Computed values

DFT (r2SCAN) run on HfZrGa2 (C2), -4.5% biaxial strain in the (100) plane finished: calculated band gap E_g = 0.00 eV
optB88-vdW run on C6H14P4O4Te2 (P-1), -1.2% biaxial strain in the (001) plane finished: calculated band gap E_g = 0.56 eV
hybrid DFT (HSE06) run on B6P3NSb2 (P3m1) finished: calculated band gap E_g = 0.00 eV
HSEsol run on Hf4CrC2N3 (I4mm) (remark: not the ground state) finished: calculated band gap E_g = 0.00 eV
DFT (PBEsol) run on Rh5Co (P-3m1), +1% biaxial strain in the (0001) plane, other dimensions held finished: calculated band gap E_g = 0.00 eV
HSE06+D3(BJ) run on gray As (R-3m), at 0.5 GPa finished: calculated band gap E_g = 0.00 eV [experiment: As (amorphous) at ambient pressure: band gap 1.18 eV (300 K)]
DFT (PBEsol) run on defect chalcopyrite HgGa2Se4, +3% uniaxial strain along [001] finished: calculated band gap E_g = 0.91 eV [experiment: unstrained HgGa2Se4 (I-4): band gap 1.95 eV (300 K, unpolarized, optical absorption)]
hybrid DFT (HSE06) run on AgCuHgGeS4 (I-4), -3% uniaxial strain along [100] finished: calculated band gap E_g = 1.15 eV
hybrid DFT (HSE06) run on PbS (Amm2), +1% biaxial strain in the (001) plane finished: calculated band gap E_g = 0.77 eV [experiment: unstrained PbS (phase not stated): band gap 0.41 eV (bulk value)]
HSE06+D3(BJ) run on C28H30O2S2 (P-1) (remark: doubtful: the cell isn't fully relaxed) finished: calculated band gap E_g = 1.56 eV
MVS run on Ga3BP4 (I-42m), at 6 GPa finished: calculated band gap E_g = 1.51 eV
DFT (r2SCAN) run on MgZn2O3 (I-4m2), -1% biaxial strain in the (110) plane finished: calculated band gap E_g = 1.94 eV [experiment: MgZn2O3 (alloy, P63mc): band gap 3.99 eV (film, optical transmission)]